r2SCAN run on Ga₁₂PtTb₄ [Im3̄m, cubic] finished: energy of formation = -0.69 eV/atom
HSE06 run on O₃Te [R3̄c, rhombohedral] (remark: without LO-TO splitting) finished: top optical phonon = 895 cm-1
HSE06 run on Cu₂S₃Si [Cmc2₁, orthorhombic] finished: computed least direct gap = 2.63 eV; vs expt.: Cu2S3Si (Cc): band gap 2.56 eV (powder)
r2SCAN run on Cu2MgSnS4 [I-42m] finished: computed band gap = 0.62 eV; vs expt.: band gap 1.6 eV
r2SCAN run on CaCu₃Mn₂O₁₂Ru₂ [Pn3̄, cubic], (110) surface finished: surface energy = 1.41 J/m2
r2SCAN run on K3SbS3 [P213] finished: energy of formation = -1.17 eV/atom
r²SCAN+rVV10, for the best-conducting or the mean polarisation run on Ca₄MgSn₃ [I4/mcm, tetragonal] (remark: above a zero of ε1 at 1.16 eV that is too damped to count) finished: energy of the lowest plasmon for the best-conducting or the mean polarisation = 12.18 eV
r²SCAN+rVV10 run on Pb2SeS [R-3m] finished: shear modulus = 32 GPa, Young's modulus = 80 GPa
HSE06 run on NdInO3 [Pnma] (remark: 4f levels left out) finished: computed band gap = 4.24 eV; vs expt.: band gap 4.13 eV (orthorhombic perovskite, ceramic, diffuse reflectance spectroscopy)
r²SCANh run on O₁₃SrTi₆ [P1̄, triclinic] finished: net moment = 0.00 μB/atom
r²SCAN+rVV10 run on SbSc₄Te₃ [Cmmm, orthorhombic], (201) surface finished: work function = 3.27 eV
r2SCAN run on Ga4C3 [R-3m] finished: computed band gap = 0.52 eV
ensemble Monte Carlo (on r²SCAN's valleys corrected by HSE06) run on As₂BaMgSr [Cmc2₁, orthorhombic] finished: mean velocity of electrons over their first 50 nm at 100 kV/cm = 1.77 10⁷ cm/s, drift velocity of electrons at 100 kV/cm = 1.00 10⁷ cm/s
r2SCAN run on GePtZn [Pnma, orthorhombic] finished: volume = 16.2 Å³/atom
Boltzmann equation in r²SCAN run on Ca₂Ge₃O₈ [C2/m, monoclinic] finished: share of the lattice thermal conductivity that is tunnelling between modes at 300 K by the Boltzmann equation in r2SCAN = 6.42 %, ratio of the best direction's lattice thermal conductivity to the worst's at 300 K by the Boltzmann equation in r2SCAN = 1.65, lattice thermal conductivity in r2SCAN at 300 K in the worst direction = 6.06 W/(m K), mean width of the phonons, as a share of their frequency, at 300 K by the Boltzmann equation in r2SCAN = 2.50 %, mean lattice thermal conductivity at 300 K by the Boltzmann equation in r2SCAN = 7.55 W/(m K)
r²SCAN+rVV10 run on STe₃Zn₄ [P4̄3m, cubic] finished: shear modulus = 27 GPa, Young's modulus = 70 GPa
r2SCAN run on NRe₂ [P6₃/mmc, hexagonal] finished: bulk modulus = 420 GPa; vs expt.: bulk modulus 401 GPa (powder, experimental bulk modulus from cited work)
PBEsol run on Ca₄Cu₃Ga [Pmm2, orthorhombic] finished: volume = 23.5 Å³/atom
r2SCAN run on CuPt₆U [P4/mmm, tetragonal] finished: density = 18.99 g/cm³, energy above competing phases = 6 meV/atom, cohesive energy = 5.94 eV/atom, states at Fermi level = 0.83 per eV per atom
r2SCAN run on N₄Th₃ [R3̄m, rhombohedral] finished: density = 10.50 g/cm³, energy above competing phases = -234 meV/atom, cohesive energy = 7.12 eV/atom; vs expt.: density 10.5 g/cm³ (rhombohedral, theoretical density)
G0W0@r²SCAN (with r²SCAN's spin-orbit coupling added) run on Mg2HgF6 [P42/mnm] finished: computed least direct gap by G0W0 with spin-orbit coupling = 7.18 eV, computed excess of the least direct gap over the band gap by G0W0 with spin-orbit coupling = 0.48 eV
r²SCAN+rVV10 run on Cd₃MgSe₄ [I4̄2m, tetragonal], (102) surface finished: ionization energy = 6.12 eV
r2SCAN run on zircon-type GdO₄V, (100) surface finished: ionization energy = 7.52 eV
HSE06 run on O₃PdSr₂ [C2/c, monoclinic] finished: computed band gap = 2.26 eV